Calculated properties

ordered In<sub>0.8</sub>Ga<sub>0.2</sub>N in Imm2 was studied in r²SCAN, where its cell length a equals 3.453 Å, its unit cell dimension b equals 17.36 Å and its unit-cell edge length c equals 4.897 Å.
Within r²SCAN, a lutetium substitutional on titanium (8-fold site) in hexagonal Ti<sub>5</sub>Si<sub>3</sub> (substituted fraction x = 1/20) is found to have a cell length a of 7.481 Å, a unit-cell edge length c of 5.174 Å, a mean dopant-site bond length (CN = 8) of 2.708 Å and a ΔV<sub>atom</sub>/V<sub>atom</sub> of 2.221 %.
Cr<sub>3</sub>Ti<sub>2</sub>Zr<sub>2</sub>N<sub>7</sub> in R3m was studied in GGA-PBEsol, where its cell length a equals 3.044 Å and its unit-cell edge length c equals 50.43 Å.
Within r²SCAN, Ga substituting for Si (site 1 of 2) in Y2Si2O7 in P21/m (1 in 8) is found to have a cell length a of 5.075 Å, a unit cell dimension b of 8.058 Å, a unit-cell edge length c of 7.388 Å, a mean dopant-site bond length (CN = 4) of 1.824 Å and a ΔV<sub>atom</sub>/V<sub>atom</sub> of 1.029 %.
Zr2Pt2SnSi in R3m was studied in HSE, where its cell length a equals 4.400 Å, its unit-cell edge length c equals 21.61 Å, its mass density equals 9.894 g/cc, its ⟨d<sub>NN</sub>⟩ equals 2.633 Å and its mean Sn–neighbor distance (4 nearest neighbors) equals 2.735 Å.
AlH<sub>3</sub> in Cmcm was studied in r²SCAN, where its cell length a equals 6.473 Å, its unit cell dimension b equals 11.05 Å and its unit-cell edge length c equals 6.547 Å. Measurements on it find a = 6.47, b = 11.117, c = 6.562 Å (powder neutron diffraction, on the paper's own axes).
A palladium substitutional on platinum (site 1 of 2) in Ni3Ti-type Pt<sub>3</sub>Ti (substituted fraction x = 1/24) was studied in r²SCAN, where its cell length a equals 5.549 Å, its unit-cell edge length c equals 9.036 Å, its mean dopant-site bond length (CN = 12) equals 2.770 Å and its ΔV<sub>atom</sub>/V<sub>atom</sub> equals -0.105 %.
Au2GaSn2 in Cmc21 was studied in r²SCAN, where its cell length a equals 4.295 Å, its unit cell dimension b equals 13.06 Å, its unit-cell edge length c equals 8.577 Å, its mass density equals 9.675 g/cc, its ⟨d<sub>NN</sub>⟩ equals 2.684 Å and its minimum distance between any two atoms equals 2.624 Å.
A germanium substitutional on nitrogen (site 3 of 5) in ordered YSc<sub>1.5</sub>In<sub>1.5</sub>N<sub>4</sub> in C2/m (substituted fraction x = 1/16) was studied in r²SCAN, where its cell length a equals 10.56 Å, its unit cell dimension b equals 4.705 Å, its unit-cell edge length c equals 9.614 Å, its mean dopant-site bond length (CN = 6) equals 2.575 Å and its ΔV<sub>atom</sub>/V<sub>atom</sub> equals 5.052 %.
A cadmium substitutional on gallium in Ga<sub>2</sub>ZnMgSr in I-4m2 (substituted fraction x = 1/10) was studied in r²SCAN, where its cell length a equals 4.423 Å, its unit-cell edge length c equals 11.37 Å, its mean dopant-site bond length (CN = 5) equals 2.778 Å and its ΔV<sub>atom</sub>/V<sub>atom</sub> equals 1.556 %.
ZnCdMg<sub>4</sub>O<sub>6</sub> in C2/m was studied in r²SCAN, where its cell length a equals 15.89 Å, its unit cell dimension b equals 3.038 Å and its unit-cell edge length c equals 5.282 Å.
Ti<sub>2</sub>Y<sub>2</sub>O<sub>5</sub>S<sub>2</sub> in I4/mmm was studied in HSE, where its cell length a equals 3.756 Å, its unit-cell edge length c equals 22.88 Å, its mass density equals 4.297 g/cc, its ⟨d<sub>NN</sub>⟩ equals 2.142 Å and its minimum distance between any two atoms equals 1.789 Å. In the lab, it shows a = 3.77, c = 22.806 Å (powder diffraction).
ZnSrO<sub>2</sub> in P3<sub>1</sub>21 was studied in r²SCAN, where its cell length a equals 5.681 Å and its unit-cell edge length c equals 6.516 Å.
Within r²SCAN, Ta substituting for Al (6-fold site) in delta-Pd2Al3 in P-3m1 (1 in 27) is found to have a cell length a of 4.238 Å, a unit-cell edge length c of 5.158 Å, a mean dopant-site bond length (CN = 6) of 2.611 Å and a ΔV<sub>atom</sub>/V<sub>atom</sub> of 0.897 %.
Within r²SCAN, a silicon substitutional on arsenic in Al<sub>6</sub>N<sub>5</sub>As in R3 (substituted fraction x = 1/4) is found to have a cell length a of 5.651 Å, a unit-cell edge length c of 15.62 Å, a mean dopant-site bond length (CN = 4) of 2.297 Å and a ΔV<sub>atom</sub>/V<sub>atom</sub> of 0.052 %.
Within r²SCAN, Ga5As3Te3 in Pmm2 is found to have a cell length a of 4.082 Å, a unit cell dimension b of 12.30 Å and a unit-cell edge length c of 5.819 Å.
A silver substitutional on platinum (12-fold site) in InPt<sub>5</sub>Ge in P4/mmm (substituted fraction x = 1/20) was studied in r²SCAN, where its cell length a equals 4.010 Å, its unit-cell edge length c equals 7.137 Å, its mean dopant-site bond length (CN = 12) equals 2.866 Å and its ΔV<sub>atom</sub>/V<sub>atom</sub> equals 0.306 %.
Ga<sub>2</sub>Au<sub>4</sub>Y<sub>3</sub> in C2/m was studied in r²SCAN, where its cell length a equals 10.61 Å, its unit cell dimension b equals 4.534 Å, its unit-cell edge length c equals 8.645 Å, its mass density equals 10.52 g/cc, its ⟨d<sub>NN</sub>⟩ equals 2.729 Å and its conventional unit-cell parameter β equals 115.0 degrees.
Within r2SCAN+rVV10, a cadmium substitutional on tantalum (13-fold site) in Ta<sub>2</sub>Se in P4/nmm (substituted fraction x = 1/16) is found to have a cell length a of 3.385 Å, a unit-cell edge length c of 10.06 Å, a mean dopant-site bond length (CN = 13) of 3.020 Å and a ΔV<sub>atom</sub>/V<sub>atom</sub> of 1.760 %.
Within r²SCAN, Al5P4Sb in R3m is found to have a cell length a of 3.966 Å and a unit-cell edge length c of 48.78 Å.
Within r²SCAN, a hafnium substitutional on vanadium in paramontroseite VO<sub>2</sub> (substituted fraction x = 1/8) is found to have a cell length a of 9.451 Å, a unit cell dimension b of 2.914 Å, a unit-cell edge length c of 4.835 Å, a mean dopant-site bond length (CN = 6) of 2.057 Å and a ΔV<sub>atom</sub>/V<sub>atom</sub> of 5.171 %.
Within r²SCAN, NiRhCaSi<sub>2</sub> in I-4m2 is found to have a cell length a of 3.984 Å, a unit-cell edge length c of 9.978 Å, a mass density of 5.407 g/cc, a ⟨d<sub>NN</sub>⟩ of 2.496 Å and a minimum distance between any two atoms of 2.349 Å.
monoclinic InVO4 in C2/m was studied in HSE, where its cell length a equals 10.29 Å, its unit cell dimension b equals 9.427 Å, its unit-cell edge length c equals 7.042 Å and its conventional unit-cell parameter β equals 104.7 degrees. In the lab, InVO4 (C2/m) shows a = 10.271, b = 9.403, c = 7.038 Å (powder X-ray diffraction, on the paper's own axes).
Within r²SCAN, a nitrogen substitutional on phosphorus in Ba<sub>4</sub>P<sub>2</sub>S in I4<sub>1</sub>/amd (substituted fraction x = 1/8) is found to have a cell length a of 9.456 Å, a unit-cell edge length c of 12.75 Å, a mean dopant-site bond length (CN = 6) of 2.876 Å and a ΔV<sub>atom</sub>/V<sub>atom</sub> of -4.142 %.
Within r²SCAN, a silicon substitutional on gallium (site 1 of 3) in ordered LaIn<sub>0.5</sub>Ga<sub>2</sub>Al<sub>1.5</sub> in P-4m2 (substituted fraction x = 1/12) is found to have a cell length a of 4.538 Å, a unit-cell edge length c of 10.40 Å, a mean dopant-site bond length (CN = 4) of 2.559 Å and a ΔV<sub>atom</sub>/V<sub>atom</sub> of -0.078 %.
Within r²SCAN, an indium substitutional on gold in AuPt<sub>3</sub>Sr<sub>2</sub>Ge<sub>4</sub> in P-4m2 (substituted fraction x = 1/4) is found to have a cell length a of 4.455 Å, a unit-cell edge length c of 10.17 Å, a mean dopant-site bond length (CN = 4) of 2.705 Å and a ΔV<sub>atom</sub>/V<sub>atom</sub> of 0.576 %.
Within r²SCAN, substitutional tantalum (site 1 of 2) in Ti in C2/m (substituted fraction x = 1/36) is found to have a cell length a of 5.077 Å, a unit cell dimension b of 2.927 Å, a unit-cell edge length c of 7.220 Å, a mean dopant-site bond length (CN = 12) of 2.912 Å and a ΔV<sub>atom</sub>/V<sub>atom</sub> of 0.158 %.
Within GGA-PBEsol, NbTaSi3C5 in P3m1 is found to have a cell length a of 3.168 Å and a unit-cell edge length c of 13.53 Å.
Within r²SCAN, Pd<sub>2</sub>HfMg in P6<sub>3</sub>/mmc is found to have a cell length a of 4.368 Å and a unit-cell edge length c of 8.521 Å.
A cadmium substitutional on copper in lisiguangite (BiPtCuS<sub>3</sub>) (Cd doping level: 12.5%) was studied in r²SCAN, where its cell length a equals 4.956 Å, its unit cell dimension b equals 7.805 Å, its unit-cell edge length c equals 12.72 Å, its mean dopant-site bond length (CN = 4) equals 2.502 Å and its ΔV<sub>atom</sub>/V<sub>atom</sub> equals 1.413 %.
Within r²SCAN, La3RuIn in R3c is found to have a cell length a of 8.211 Å and a unit-cell edge length c of 15.66 Å.
A gallium substitutional on silicon in pyrochlore-type In<sub>2</sub>Si<sub>2</sub>O<sub>7</sub> (substituted fraction x = 1/8) was studied in r²SCAN, where its cell length a equals 9.497 Å, its mean dopant-site bond length (CN = 6) equals 1.960 Å and its ΔV<sub>atom</sub>/V<sub>atom</sub> equals 2.063 %.